Calculated properties

compound, symmetry, system, method, remark, result, measured
WSeTe, -, "isolated sheet, parallel-stacked bilayer, Te on top of Se", HSE06@PBE, doubtful, electron affinity 4.13 eV, -
AlGaN2, P-4m2, 4 + 4 superlattice, PBEsol, -, mean electron effective mass 0.25 m_e, -
CdHgZn2Se2Te2, Pmm2, superlattice with a 1 + 1 repeat, PBEsol, -, mean distance from Hg to its 4 nearest neighbours 2.726 Å, -
BaSrHfZrO6, P4mm, superlattice with a 1 + 1 repeat, HSE06@PBE, -, computed band gap 5.19 eV, -
Ta2MoWN4, P-6m2, superlattice with a 1 + 1 repeat, r²SCAN, -, formation energy -0.79 eV/atom, -
AlGaPAs, R3m, 1 + 1 superlattice, GFN1-xTB (tight binding), -, volume 22.2 Å³/atom, -
Mg2ZnAs2, P-4m2, -, PBE, -, volume 20.1 Å³/atom, -
WS2 (tungsten disulfide), -, isolated sheet, optB88-vdW, -, electron affinity 4.15 eV, -
FeCoPdNi, Pmmm, -, PW91, -, net magnetic moment 1.38 μB/atom, "FeCoPdNi (alloy, Fm-3m): saturation moment per atom = 1.453 μB (50 K, isothermal magnetization)"
Pd, Fm-3m, -, PBE, -, "Drude plasma energy (mean over directions) 7.065 eV; resistivity times mean free path, ρλ (mean over directions) 4.298 10⁻¹⁶ Ω m²", plasma energy = 5.5 eV
TcNi, P4/mmm, superlattice with a 1 + 1 repeat, PBE, -, "resistivity times mean free path, ρλ (along c) 5.009 10⁻¹⁶ Ω m²", -
Na6ZnAlSn, C2/m, superlattice with a 2 + 2 repeat, SevenNet-l3i5 (machine-learned potential), -, shear modulus (Hill average) 3.53 GPa; Young's modulus (Hill average) 9.88 GPa; Poisson's ratio (Hill average) 0.401; longitudinal speed of sound in a polycrystal 3.065 km/s; transverse speed of sound in a polycrystal 1.246 km/s; elastic Debye temperature 137.8 K, -
SrGa2, I41/amd, -, r2SCAN+rVV10, -, density of states within about 0.4 eV of the Fermi level 0.516 states/eV per atom, -
Zn6SSe5, Cm, -, PBE, -, mean electron effective mass 0.10 m_e, -
Bi2S3 (bismuth sulfide), -, "isolated sheet, bilayer, 0° twist, S over deeper-lying S", HSE06@PBE, -, ionization energy 6.54 eV, -
Ca2SrMgSi2, P21/c, superlattice with a 2 + 2 repeat, optB88-vdW, doubtful: it includes the strain energy of another functional's geometry, formation energy -0.41 eV/atom, -
Y2TaNbO8, P-1, superlattice with a 2 + 2 repeat, HSE06@PBE, -, computed band gap 5.55 eV, -
NbMoSSeTe2, P3m1, 2 + 2 superlattice, rev-vdW-DF2, -, net magnetic moment 0.03 μB/atom, -
AgAuO, Cmme, -, PBE, doubtful: it includes the strain energy of another functional's geometry, formation energy -0.03 eV/atom, -
BaSrMn2O6, P-3m1, superlattice with a 2 + 2 repeat, r²SCAN, not the ground state, formation energy -2.59 eV/atom, -
CrFeCN, P3m1, superlattice with a 2 + 2 repeat, PBE, -, volume 9.7 Å³/atom, -
B3 aluminum arsenide, -, -, PBEsol, -, computed band gap 1.34 eV, "band gap = 2.17 eV (indirect, approximate)"
TaNbN2, Pmm2, superlattice with a 2 + 2 repeat, MACE-MPA-0 (machine-learned potential), -, bulk modulus 335 GPa, -
TaVCN, P3m1, -, MACE-MPA-0 (machine-learned potential), -, elastic constant C44 50.58 GPa; highest zone-centre vibration of the computed cell 532.9 cm⁻¹; Poisson's ratio (Hill average) 0.338; longitudinal speed of sound in a polycrystal 6.291 km/s; transverse speed of sound in a polycrystal 3.110 km/s; elastic Debye temperature 478.8 K, -